DFT results

crystal & space group & method & remark & calculated electronic band gap [eV] & lab value \\
\hline
Be5O2N2 & P-4m2 & DFT (PBE) & - & 4.0 & - \\
NaMgF$_3$ & P2$_1$3, cubic & HSE06 hybrid DFT & - & 8.7 & - \\
Ni$_2$Be$_{12}$C$_3$ & I4/mmm, tetragonal & r2SCAN meta-GGA & - & 0.0 & - \\
YZrO$_2$N & R3m, rhombohedral & HSE06 hybrid DFT & - & 3.0 & - \\
PrBS$_3$ & Pna2$_1$, orthorhombic & DFT (PBE) & 4f levels left out & 2.4 & - \\
CsPbBiF$_6$ & Cmcm, orthorhombic & HSE06 hybrid DFT & - & 5.2 & - \\
P$_3$N$_3$Br$_6$Cl$_2$ & Cm, monoclinic & r2SCAN+D4 & - & 3.1 & - \\
CeOF & P4/nmm, tetragonal & r2SCAN meta-GGA & - & 0.8 & - \\
RbTl$_3$InF$_7$ & P1, triclinic & an optimally tuned hybrid with spin-orbit coupling & - & 6.7 & - \\
CaCdO$_2$ & Pmmn, orthorhombic & HSE06 hybrid DFT & - & 3.0 & Cd0.5Ca0.5O (alloy, Fm-3m): optical gap = 2.83 eV \\
ZnFe$_2$O$_4$ & P4$_1$22, tetragonal & r2SCAN+U & - & 2.2 & ZnFe2O4 (spinel, Fd-3m): optical gap = 1.9 eV (indirect) \\
Ba$_6$Hf$_5$S$_{16}$ & I4/mmm, tetragonal & r2SCAN+rVV10 & - & 0.8 & - \\